DFT results

| crystal | symmetry | case | measured | theory | remark | result |
|---|---|---|---|---|---|---|
| MnAg2SiSe4 | Pmn2_1, #31 | - | - | r²SCAN+rVV10 | - | rms displacement at 298 K (Ag, a) 0.237 Å; rms displacement at 298 K (Ag, b) 0.190 Å; rms displacement at 298 K (Ag, c) 0.175 Å; rms displacement at 298 K (Mn, a) 0.145 Å; rms displacement at 298 K (Mn, b) 0.161 Å; rms displacement at 298 K (Mn, c) 0.156 Å |
| Be3SrO4 | P-62c, #190 | T = 600 K | - | r²SCAN | - | median free path (heat carriers) 4.0 nm; median speed (heat carriers) 3.8 km/s; median lifetime (heat carriers) 1.0 ps |
| La3CoGaS7 | P63 | at 300 K | - | r²SCAN | - | median free path (heat carriers) 45 nm; median speed (heat carriers) 2.3 km/s; median lifetime (heat carriers) 13 ps |
| Li2SeO4 | R-3 | - | - | r²SCAN | - | highest polar longitudinal frequency 945 cm-1 |
| β1-potassium hexafluorouranate(IV) | - | - | volume = 15.49 Å³/atom (diffraction) | r²SCAN+U | - | volume 15.3 Å³ per atom |
| GdTlSe2 | R-3m, #166 | - | - | r²SCAN+rVV10 and PBEsol | - | strongest infrared line 127 cm-1; strongest infrared line's intensity 662 km/mol; total infrared intensity 990 km/mol; highest polar longitudinal frequency 191 cm-1 |
| Bi2GeO5 | Cmc2_1, #36 | - | - | r²SCAN | - | mean linear thermal expansion (100 K) 6.8 ppm/K; mean linear thermal expansion (200 K) 9.1 ppm/K; mean linear thermal expansion (300 K) 10.2 ppm/K; mean linear thermal expansion (400 K) 10.7 ppm/K; mean linear thermal expansion (500 K) 11.0 ppm/K; mean linear thermal expansion (700 K) 11.2 ppm/K |
| SrSe3 | P-42_1m, #113 | - | - | r²SCAN+rVV10 and r²SCAN | signs depend on the cell's orientation | piezoelectric strain coefficient (d14) -9.6 pC/N; piezoelectric strain coefficient (d36) -4.5 pC/N |
| InMn2AgTe4 | I-42m, #121 | - | - | r²SCAN+rVV10 and PBEsol+U | - | static dielectric constant 10.9 |
| SnAgF6 | P-1, #2 | - | - | PBEsol+U | - | static dielectric constant 6.1 |
| Ba2Sb2O2Se3 | C2/m, #12 | p-type carriers | - | r²SCAN + SOC | The undoped crystal's own electrons and holes change the coefficient by 10 μV/K or more up to 10¹⁸ per cm³ at 900 K, and the second set's often at heavier doping and lower temperature too. Those values hang on the gap, and on giving electrons and holes the same relaxation time. r2SCAN usually makes a gap too narrow. HSE06 gives these bands a gap of 1.39 eV | Seebeck coefficient at 600 K (doping 1e+18 per cm³) 592 μV/K; Seebeck coefficient at 600 K (doping 1e+19 per cm³) 395 μV/K; Seebeck coefficient at 600 K (doping 1e+20 per cm³) 213 μV/K; Seebeck coefficient at 600 K (doping 1e+21 per cm³) 75 μV/K |
| copper diphosphide | P2_1/c, #14 | - | - | r²SCAN + SOC | The undoped crystal's own electrons and holes change the coefficient by 10 μV/K or more up to 10¹⁸ per cm³ at 900 K, and the second set's often at heavier doping and lower temperature too. Those values hang on the gap, and on giving electrons and holes the same relaxation time. r2SCAN usually makes a gap too narrow. HSE06 gives these bands a gap of 1.52 eV | undoped conductivity over relaxation time (600 K) 0.00093 ×10¹⁸ per Ω m s; undoped conductivity over relaxation time (900 K) 0.042 ×10¹⁸ per Ω m s |
| In2GeS4 | Pnma, #62 | T = 300 K | - | r²SCAN | - | median speed (heat carriers along the best direction) 1.4 km/s; median lifetime (heat carriers along the best direction) 7.8 ps |
| InAgGeS4 | I-4, #82 | p-type carriers | - | HSE06 + SOC | - | Seebeck coefficient at 900 K (doping 1e+18 per cm³) 827 μV/K; Seebeck coefficient at 900 K (doping 1e+19 per cm³) 629 μV/K; Seebeck coefficient at 900 K (doping 1e+20 per cm³) 430 μV/K; Seebeck coefficient at 900 K (doping 1e+21 per cm³) 232 μV/K |
| Ga2CaTeO6 | C2/c, #15 | p-type carriers | - | HSE06 + SOC | - | Seebeck coefficient at 900 K (doping 1e+18 per cm³) 823 μV/K; Seebeck coefficient at 900 K (doping 1e+19 per cm³) 625 μV/K; Seebeck coefficient at 900 K (doping 1e+20 per cm³) 426 μV/K; Seebeck coefficient at 900 K (doping 1e+21 per cm³) 225 μV/K |
| ZnLa2BaO5 | I4/mcm, #140 | p-type carriers | - | r²SCAN + SOC | - | highest power factor over relaxation time (300 K) 8.9 ×10¹⁰ W/(m K² s); highest power factor over relaxation time (600 K) 23 ×10¹⁰ W/(m K² s); highest power factor over relaxation time (900 K) 31 ×10¹⁰ W/(m K² s) |
| Fe2Fr3Cl9 | P6_3/mmc, #194 | - | - | r²SCAN+U+rVV10 | - | isochoric specific heat at 298 K 0.302 J/(g K) |
| CaCuGeO4·H2O | P2_1/c, #14 | T = 300 K | - | r²SCAN | - | frequency below which heat is carried (50%) 63 cm-1; frequency below which heat is carried (90%) 152 cm-1 |
| potassium dimolybdate | P-1, #2 | - | static permittivity = 9.8 (ceramic, 298 K, microwave frequency, 94.1% dense, cold sintered at 120 C) | r²SCAN | - | static dielectric constant 10.4 |
| Al2CaSiO6 | Cc, #9 | - | - | r²SCAN | - | mean on site force constant (Ca) 145 N/m; mean on site force constant (Al) 388 N/m; mean on site force constant (Si) 728 N/m; mean on site force constant (O) 312 N/m |
| Rh8Zn5B4 | Cmmm | electrons | - | r²SCAN + SOC | The undoped crystal's own electrons and holes change the coefficient by 10 μV/K or more up to 10²¹ per cm³ at 300 K, up to 10²¹ at 600 K and up to 10²¹ at 900 K, and the second set's often at heavier doping and lower temperature too. Those values, of which some even have their sign reversed, hang on the overlap, and on giving electrons and holes the same relaxation time. r2SCAN can close a real gap | Seebeck coefficient at 300 K (doping 1e+18 per cm³) 3 μV/K; Seebeck coefficient at 300 K (doping 1e+19 per cm³) 3 μV/K; Seebeck coefficient at 300 K (doping 1e+20 per cm³) 4 μV/K; Seebeck coefficient at 300 K (doping 1e+21 per cm³) 5 μV/K |
| manganese thiogallate | I-4, #82 | - | - | r²SCAN and HSE06 | signs depend on the cell's orientation | piezoelectric strain coefficient (d14) -2.6 pC/N; piezoelectric strain coefficient (d15) 0.1 pC/N; piezoelectric strain coefficient (d31) -1.4 pC/N; piezoelectric strain coefficient (d36) -6.4 pC/N |
| 51R-silicon carbide | - | - | - | r²SCAN | - | elastic constant (C11) 524 GPa; elastic constant (C12) 110 GPa; elastic constant (C13) 51.8 GPa; elastic constant (C33) 576 GPa; elastic constant (C44) 174 GPa; elastic constant (C14) 3.2 GPa |
| CaYCuSe2S | Cmcm | holes | - | HSE06 + SOC | - | highest power factor over relaxation time (with a coefficient of at least 100 microvolt per K, 300 K) 4.0 ×10¹⁰ W/(m K² s); highest power factor over relaxation time (with a coefficient of at least 100 microvolt per K, 600 K) 18 ×10¹⁰ W/(m K² s) |
| Rh3La7 | P6_3mc, #186 | - | - | r²SCAN | - | resistivity rise at 300 K 0.34 % per K; resistivity at 77 K 68 μΩ cm; resistivity of 8nm wire along best of three axes at 300 K 260 μΩ cm; current weighted mean free path at 300 K 1.1 nm; Drude lifetime at 300 K 4.5 fs; electronic thermal conductivity by Wiedemann Franz at 300 K 2.5 W/(m K) |
| V3AlO9 | C2/c, #15 | n-type conduction | - | HSE06 + SOC | The electrons are so heavy that they may hop rather than move in bands, which the calculation assumes | Seebeck coefficient at 300 K (doping 1e+18 per cm³) -683 μV/K; Seebeck coefficient at 300 K (doping 1e+19 per cm³) -485 μV/K; Seebeck coefficient at 300 K (doping 1e+20 per cm³) -289 μV/K; Seebeck coefficient at 300 K (doping 1e+21 per cm³) -108 μV/K |
| LaSr2SbO6 | R-3, #148 | T = 300 K | - | r²SCAN | - | frequency below which heat is carried (50%) 80 cm-1; frequency below which heat is carried (90%) 361 cm-1 |
| perovskite TiYO3 | - | T = 600 K | - | r²SCAN+U | - | lattice thermal conductivity (a) 3.3 W/(m K); lattice thermal conductivity (b) 3.2 W/(m K); lattice thermal conductivity (c) 3.1 W/(m K) |
| GaRuO4 | P21/c | - | - | r²SCAN | - | highest mode slope 5.1 cm-1/GPa; highest mode Gruneisen parameter 1.46; least Gruneisen parameter of modes from 50 cm-1 -4.6; bulk modulus 222 GPa |
| CuAuF5 | P-1 | at 300 K | - | r²SCAN | - | lattice thermal conductivity (a) 2.2 W/(m K); lattice thermal conductivity (b) 1.8 W/(m K); lattice thermal conductivity (c) 2.1 W/(m K) |
| Rb2H7P3O9 | P-1 | holes | - | r²SCAN + SOC | The holes are so heavy that they may hop rather than move in bands, which the calculation assumes | Seebeck coefficient at 900 K (doping 1e+18 per cm³) 829 μV/K; Seebeck coefficient at 900 K (doping 1e+19 per cm³) 631 μV/K; Seebeck coefficient at 900 K (doping 1e+20 per cm³) 432 μV/K; Seebeck coefficient at 900 K (doping 1e+21 per cm³) 232 μV/K |
| platinum(IV) sulfide | P6_3mc, #186 | - | - | HSE06 | - | electronic permittivity 11.2; refractive index 3.35; birefringence 1.193; reflectance below the gap 0.292; electronic polarisability 10.7 Å³ per formula unit |